Simulation summary

1. Cd6S3SeTe2 [P3m1]: LDA atomic volume 28 A^3/atom
2. Ca2RhCuGa [Imm2]: PBEsol atomic volume 20 A^3/atom
3. Sc2YN3 [P21/m]: PBEsol atomic volume 12 A^3/atom
4. zinc-blende boron monophosphide: HSE06 atomic volume 12 A^3/atom [measured: volume = 11.68 Å³/atom (diffraction)]
5. ordered Si0.5Sn0.5 [Imm2], -1.5% strain applied along the [001] axis: PBEsol atomic volume 28 A^3/atom
6. Cu2As [Fm-3m]: HSE12 atomic volume 15 A^3/atom [measured: Cu2As (P4/nmm): volume = 14.21 Å³/atom (diffraction)]
7. Zn4SSe2Te [I-42m], -2% strain applied along the [001] axis: BEEF-vdW atomic volume 24 A^3/atom
8. Ga4AsP2Sb [I-4]: BEEF-vdW atomic volume 24 A^3/atom
9. Sr3CaTa2O9 [P-3m1]: OFR2 atomic volume 14 A^3/atom
10. ordered Sr0.5Ba0.5 [Pm-3m]: MACE-MPA-0 (machine-learned potential) atomic volume 58 A^3/atom
11. BaAu2 [P6/mmm]: optB88-vdW atomic volume 28 A^3/atom [measured: volume = 27.44 Å³/atom (diffraction)]
12. BeZn3S4 [P3m1]: PET-OMAD-S+D3(BJ) (machine-learned potential) atomic volume 17 A^3/atom
13. Rb4HCl2Br [P2/m], +0.5% strain applied along the [100] axis: PBEsol atomic volume 35 A^3/atom
14. VRh [P4/mmm]: PBEsol atomic volume 13 A^3/atom [measured: volume = 13.58 Å³/atom (diffraction)]
15. Cu4ZnAl [C2/m], biaxially strained by -0.75% in the (100) plane: r²SCAN (remark: doubtful: it relaxed to a cell whose proportions differ from the given one's by over 8%) atomic volume 12 A^3/atom
16. Zr3Bi [P63/mmc]: r²SCAN atomic volume 23 A^3/atom
17. chalcopyrite GaAs0.5P0.5: SOGGA atomic volume 21 A^3/atom
18. V5Pd [Cmmm]: LDA atomic volume 13 A^3/atom
19. Ag2HfZn3 [P4/mmm]: r²SCAN atomic volume 16 A^3/atom
20. LaAg2In2 [Fmmm]: r²SCAN atomic volume 25 A^3/atom
21. ZnSe2C2O6F6 [R-3]: SevenNet-0+D3(BJ) (machine-learned potential) atomic volume 14 A^3/atom
22. Ba3SrCa4Sn4 [Pm]: PET-MAD-S 1.6 (machine-learned potential) atomic volume 37 A^3/atom
23. CdZn3S3Te [P3m1], +0.75% uniaxial strain along [1-100]: r²SCAN atomic volume 23 A^3/atom
24. ZnHfO3 [R3c]: HSE06 atomic volume 12 A^3/atom